First-principles data

When Pd4Ge (Cmmm, #65) is calculated with DFT (r2SCAN) (remark: without LO-TO splitting), the top zone-centre optical mode is 239 cm⁻¹.

We ran DFT (r2SCAN) on In2NAs (P-4m2, #115) (-1.6% (001) biaxial strain) and found that its near-Fermi-level density of states (DOS, window half-width ≈ 0.2 eV) is 0.191 states/eV per atom, its mean Fermi speed is 3.050 10⁵ m/s, its E_strain is 3.639 meV per atom and its average in-plane stress (σxx + σyy)/2 (tensile > 0) is -1.597 GPa.

We ran DFT (LDA) on ordered CdS0.8Te0.2 (I-4m2, #119) (remark: without LO-TO splitting) and found that its top zone-centre optical mode is 284 cm⁻¹.

We ran DFT-PBEsol on Sr3CaTa2O9 (P-3m1, #164) and found that its E_f is -3.08 eV/atom.

When RhSn2 (I4/mcm, #140) (+2% (001) biaxial strain) is calculated with DFT-PBEsol (remark: without LO-TO splitting), the top zone-centre optical mode is 235 cm⁻¹.

When VIr3 (Pm-3m) is calculated with TM, the average volume per atom is 13.7 A^3/atom. Experiment gives it a volume of 13.83 Å³/atom (diffraction).

We ran r²SCAN+rVV10 on c-boron nitride and found that its average volume per atom is 5.9 A^3/atom. Measurements on it find a volume of 5.91 Å³/atom (diffraction).

When Ca4As2HI (R-3m, #166) is calculated with DFT-PBEsol, the elastic Debye temperature θD is 246.5 K.

When BaSrBi2S5 (Cm, #8) (+1.2% shear deformation between [100] and [010]) is calculated with GLLB-SC, the calculated energy gap is 2.65 eV.

When CaSnCl4 (C2/m, #12) is calculated with rVV10, the frequency of the lowest Γ-point optical mode (negative values denote imaginary frequencies) is 35.33 cm⁻¹.

When Zr4Cu3In (P4/mmm, #123) is calculated with DFT-PBEsol, the density ρ is 7.843 g/cm3, the average nearest-neighbor distance is 2.853 angstrom, the length of lattice vector a is 4.219 angstrom, the lattice constant c is 7.974 angstrom and the avg. NN distance at the Cu site (12 neighbors) is 2.909 angstrom.

When MgHfF6 (C2/m) is calculated with r²SCAN+D3(BJ)-ATM (remark: doubtful), the orientationally averaged effective hole mass (harmonic average) is 3.730 m0.

We ran DFT (LDA) on ZrPt2Zn (Fm-3m, #225) and found that its near-Fermi-level density of states (DOS, window half-width ≈ 0.2 eV) is 0.490 states/eV per atom and its mean Fermi speed is 6.784 10⁵ m/s.

When MnCuPt8 (P4/m) is calculated with DFT (r2SCAN) (remark: not the ground state), the E_f is -0.22 eV/atom.

When cubic Laves phase TiCo2 (+3% biaxial strain parallel to (110), zero out-of-plane strain) is calculated with DFT-PBEsol, the near-Fermi-level density of states (DOS, window half-width ≈ 0.2 eV) is 1.502 states/eV per atom, the E_strain is 33.48 meV per atom and the average in-plane stress (σxx + σyy)/2 (tensile > 0) is 14.00 GPa.

We ran PET-OMat-S (machine-learned potential) on stannite Cu2ZnGeSe4 (I-42m) and found that its frequency of the lowest Γ-point optical mode (negative values denote imaginary frequencies) is 62.04 cm⁻¹.

When sodium manganese dioxide (P2/c, #13) is calculated with HISS, the calculated energy gap is 4.45 eV.

We ran DFT (r2SCAN) on LaIrAsO (P4/nmm, #129) and found that its E_f is -2.05 eV/atom.

When Pt7Ni (Fm-3m) (+1% biaxial strain in the (001) plane) is calculated with DFT-PBEsol (remark: doubtful), the magnetic moment is 0.23 μ_B/atom.

We ran DFT (r2SCAN) on PbGe9Si2 (P3m1, #156) (remark: without LO-TO splitting) and found that its top zone-centre optical mode is 384 cm⁻¹.

When AgAl3As2Te2 (P-4m2, #115) (+1.6% (100) biaxial strain) is calculated with DFT (r2SCAN), the E_strain is 4.992 meV per atom and the average in-plane stress (σxx + σyy)/2 (tensile > 0) is 1.850 GPa.

When Zr3RhNi2 (P4/mmm) is calculated with DFT (r2SCAN), the density ρ is 8.151 g/cm3, the average nearest-neighbor distance is 2.765 angstrom, the length of lattice vector a is 3.225 angstrom, the lattice constant c is 9.674 angstrom and the mean first-shell distance at the Zr site is 2.941 angstrom.

When NiAg4 (I4/m, #87) is calculated with mBEEF, the E_f is 0.17 eV/atom.

We ran hybrid DFT (HSE06) on Cs3LaLu2S6 (Cm, #8) (remark: doubtful: it includes the strain energy of another functional's geometry) and found that its E_f is -1.97 eV/atom.